Compound	Symmetry	System	Theory	Result	experimental value
plattnerite (PbO2)	-	-	DFT (r2SCAN)	mass density 9.332 g/cm^3; mean nearest-neighbour distance 2.170 Å; a-axis lattice constant 4.994 Å; c lattice constant 3.413 Å; average distance from the Pb site to its 6 nearest neighbors 2.179 Å	density 9.375 g/cm³ (plattnerite, given as specific gravity), a = 4.96, c = 3.39 Å (C4 (rutile) type)
rock-salt LuS	Fm-3m, no. 225	-	DFT (PBEsol)	mass density 9.205 g/cm^3; mean nearest-neighbour distance 2.653 Å; a-axis lattice constant 5.306 Å; average distance from the S site to its 6 nearest neighbors 2.653 Å	a = 5.35 Å (cubic)
trigonal In2HfMnSi2	P-3m1, no. 164	-	DFT (PBE)	mass density 7.753 g/cm^3; mean nearest-neighbour distance 2.786 Å; a-axis lattice constant 4.749 Å; c lattice constant 5.693 Å; average distance from the Mn site to its 14 nearest neighbors 3.040 Å	-
hexagonal InTeCl	P63mc, no. 186	-	PBE+D3(BJ)	mass density 5.035 g/cm^3; mean nearest-neighbour distance 2.849 Å; a-axis lattice constant 4.154 Å; c lattice constant 12.26 Å; average distance from the In site to its 6 nearest neighbors 2.861 Å	-
orthorhombic ScTaZnAs	Pmmn, no. 59	-	DFT (r2SCAN)	mass density 8.147 g/cm^3; mean nearest-neighbour distance 2.607 Å; a-axis lattice constant 3.586 Å; b lattice parameter 5.304 Å; c lattice constant 7.848 Å; average distance from the Zn site to its 6 nearest neighbors 2.682 Å	-
tetragonal NiCu8Sb3	I-4m2, no. 119	-	DFT (PBEsol)	mass density 9.236 g/cm^3; mean nearest-neighbour distance 2.676 Å; a-axis lattice constant 3.841 Å; c lattice constant 22.72 Å; avg. 1NN shell distance (Sb site) 2.819 Å	-
cubic CsW2C6	Fd-3m, no. 227	-	DFT (PBE)	mass density 4.995 g/cm^3; mean nearest-neighbour distance 2.273 Å; a-axis lattice constant 11.51 Å; average distance from the C site to its 2 nearest neighbors 2.048 Å	-
anti-K2NiF4-type Ca4P2O	-	-	DFT (PBEsol)	mass density 2.680 g/cm^3; mean nearest-neighbour distance 2.504 Å; a-axis lattice constant 4.451 Å; c lattice constant 14.90 Å; average distance from the P site to its 9 nearest neighbors 3.074 Å	a = 4.497 Å
tetragonal Na2PdH2	I4/mmm, no. 139	-	DFT (PBEsol)	mass density 3.673 g/cm^3; mean nearest-neighbour distance 1.957 Å; a-axis lattice constant 3.521 Å; c lattice constant 11.26 Å; average distance from the Na site to its 5 nearest neighbors 2.468 Å	-
cubic Sb2CuSn	Fm-3m, no. 225	-	DFT (PBEsol)	mass density 7.788 g/cm^3; mean nearest-neighbour distance 3.089 Å; a-axis lattice constant 7.134 Å; average distance from the Sb site to its 8 nearest neighbors 3.089 Å	-
rutile-type ZrO2	P42/mnm	-	DFT (PBEsol)	mass density 5.399 g/cm^3; mean nearest-neighbour distance 2.093 Å; a-axis lattice constant 4.842 Å; c lattice constant 3.233 Å; average distance from the Zr site to its 6 nearest neighbors 2.094 Å	ZrO2 (α, monoclinic, P21/c): density 5.68 g/cm³ (293 K)
diamond-cubic Ge	-	-	DFT (PBEsol)	mass density 5.246 g/cm^3; mean nearest-neighbour distance 2.462 Å; a-axis lattice constant 5.687 Å; average distance from the Ge site to its 4 nearest neighbors 2.462 Å	density 5.32 g/cm³ (fcc, 293 K), a = 5.658 Å (diamond cubic, high purity)
orthorhombic Ba2OFCl	Cmme, no. 67	-	DFT (PBE)	mass density 4.204 g/cm^3; mean nearest-neighbour distance 2.730 Å; a-axis lattice constant 6.239 Å; b lattice parameter 13.96 Å; c lattice constant 6.260 Å; average distance from the Ba site to its 4 nearest neighbors 2.587 Å	-
RuNiAl2	I4/mmm	-	DFT (PBEsol)	mass density 7.083 g/cm^3; mean nearest-neighbour distance 2.521 Å	-
orthorhombic TiPtNi2Si8	Cmmm, no. 65	-	DFT (PBEsol)	mass density 5.583 g/cm^3; mean nearest-neighbour distance 2.368 Å; a-axis lattice constant 7.296 Å; b lattice parameter 12.83 Å; c lattice constant 3.718 Å; average distance from the Pt site to its 8 nearest neighbors 2.571 Å	-
tetragonal LiCuIn2Te4	I-4, no. 82	-	DFT (PBE)	mass density 5.173 g/cm^3; mean nearest-neighbour distance 2.690 Å; a-axis lattice constant 6.371 Å; c lattice constant 12.82 Å; average distance from the Te site to its 4 nearest neighbors 2.768 Å	-
cubic TiS2	Fm-3m, no. 225	at 4 gigapascals	DFT (PBEsol)	mass density 3.717 g/cm^3; mean nearest-neighbour distance 2.533 Å; shortest interatomic distance involving Ti 2.533 Å	TiS2 (hexagonal, P-3m1) at ambient pressure: density 3.22 g/cm³
trigonal Sr2TiCrTe6	P-3m1, no. 164	-	DFT (PBEsol)	mass density 5.976 g/cm^3; mean nearest-neighbour distance 2.864 Å; a-axis lattice constant 7.401 Å; c lattice constant 6.096 Å; average distance from the Cr site to its 8 nearest neighbors 2.768 Å	-
tetragonal HgPbBi2	P4/mmm, no. 123	-	DFT (PBEsol)	mass density 12.03 g/cm^3; mean nearest-neighbour distance 3.308 Å; a-axis lattice constant 4.054 Å; c lattice constant 6.934 Å; average distance from the Hg site to its 14 nearest neighbors 3.539 Å	-
Zr3NbO8	Pmm2	-	DFT-LDA	mass density 6.442 g/cm^3; mean nearest-neighbour distance 2.060 Å; a-axis lattice constant 3.552 Å; b lattice parameter 7.095 Å; c lattice constant 5.058 Å; average distance from the Nb site to its 4 nearest neighbors 2.034 Å	-
trigonal S	P3121, no. 152	-	DFT (PBE)	mass density 1.647 g/cm^3; mean nearest-neighbour distance 2.080 Å; c lattice constant 4.423 Å; average distance from the S site to its 2 nearest neighbors 2.080 Å	S (rhombic α, Fddd): density 2.07 g/cm³ (293 K)
Ga2TeSe	P-6m2	P-6m2 order with 35% unlike pairs	PBE+D3(BJ)	mass density 5.265 g/cm^3; mean nearest-neighbour distance 2.517 Å; a-axis lattice constant 3.934 Å; c lattice constant 32.57 Å	-
GeHf2N4	P21/m	-	DFT (PBE)	mass density 7.715 g/cm^3; mean nearest-neighbour distance 1.956 Å; a-axis lattice constant 8.008 Å; b lattice parameter 3.386 Å; c lattice constant 8.670 Å; β (conventional cell) 117.2 degrees	-
In2CO3	P63/mcm	-	DFT (r2SCAN)	mass density 5.071 g/cm^3; mean nearest-neighbour distance 1.804 Å; a-axis lattice constant 5.376 Å; c lattice constant 7.579 Å; average distance from the In site to its 6 nearest neighbors 2.817 Å	-